| compound | symmetry | case | experiment | functional | remark | electron affinity (EA) [eV] |
|---|---|---|---|---|---|---|
| SnCs$_{2}$Br$_{2}$I$_{4}$ | Imm2 | (110) facet, 20.6 Å film | - | DFT-PBE | - | 5.11 |
| hexagonal-diamond Ge | P6$_{3}$/mmc | (10$\bar{1}$1) facet, 7.8 Å film, hydrogen-capped | - | DFT (LDA) | - | 3.37 |
| wurtzite BeTe | P6$_{3}$mc | (11$\bar{2}$0) facet, 12.0 Å film | - | DFT-PBEsol | - | 3.17 |
| Sn2PtS4Se2 | - | Sb substituting for Se in a sheet, 1 in 6 | - | DFT-HSE06 | doubtful | 5.70 |
| zincite (ZnO) | - | (10$\bar{1}$0) facet, 5.6 Å film | electron affinity = 4.6 eV ((10-10) face) | DFT-PBEsol | - | 4.61 |
| GaAlNP | P3m1 | (11-20) surface, 3.5 Å film | - | PBE+D4 | - | 3.21 |
| ordered Ga$_{0.5}$Al$_{0.5}$Sb | R3m | (11$\bar{2}$0) facet, 4.4 Å film | - | RPBE | - | 3.69 |
| monoclinic HfO$_{2}$ | - | (001) facet, 10.3 Å film | HfO2 (phase not stated): electron affinity = 2.5 eV | HSE06@PBE | - | 2.76 |
| delta-GaSe | - | free-standing 2D crystal, 2 layers | GaSe (phase not stated): electron affinity = 3.35 eV | rev-vdW-DF2 | - | 4.32 |
| RbCsClI | R3m | (11$\bar{2}$0) facet, 7.7 Å film | - | DFT-PBE | - | 1.72 |
| alpha-quartz SiO$_{2}$ | P3$_{2}$21 | (0001) facet, 5.5 Å film | SiO2 (amorphous): electron affinity = 0.9 eV (298 K) | DFT-r2SCAN | - | 4.59 |
| ordered In$_{0.5}$Al$_{0.5}$P | Cm | (010) facet, 8.0 Å film | - | HSE06@PBE | - | 3.43 |
| orthorhombic MgGeN$_{2}$ | Pna2$_{1}$ | (100) facet, 13.7 Å film | - | DFT-PBE | - | 3.39 |
| CdP$_{2}$ | Pna2$_{1}$ | (010) facet, 5.5 Å film | - | PBE+D3(BJ) | - | 3.53 |
| MoSSe | P6$_{3}$mc | free-standing 2D crystal, 4 layers | - | DFT (LDA) | doubtful | 3.62 |
| AgNO$_{2}$ | Imm2 | free-standing 2D crystal, 2 layers | - | optB86b-vdW | - | 5.55 |